Computed values

According to PET-OMAD-S+D3(BJ) (machine-learned potential), W2Mo2S7Te in No. 156 ((0001)-plane biaxial strain: +1.5%) has a volume of 17.5 Å³ per atom.
According to LDA, CoNiCu2 in No. 99 ((001)-plane biaxial strain: -3.6%) has a volume of 10.2 Å³ per atom.
According to PBE+D3(BJ)-ATM, NaLiTe2 in P3m1 has a volume of 27.4 Å³ per atom.
According to PBEsol, BaVO2S in Pmm2 (+2.25% uniaxial strain along [010]) has a volume of 16.9 Å³ per atom.
At the LDA level, CdI2-type vanadium ditelluride (remark: doubtful) shows a volume of 22.9 Å³ per atom. Experiment gives VTe2 (C2/m) a volume of 24.47 Å³/atom (diffraction).
According to PBEsol, W6AlSiC4 in P-6m2 (-2% uniaxial strain along [1-100]) has a volume of 12.0 Å³ per atom.
According to PET-OMAD-S (machine-learned potential), Co3ZnSi5 in No. 156 ((0001)-plane biaxial strain: +2.4%) has a volume of 13.2 Å³ per atom.
At the PET-OMat-S (machine-learned potential) level, SbTe4 in P4/mcc (+1.6% biaxial strain in the (001) plane) shows a volume of 35.1 Å³ per atom.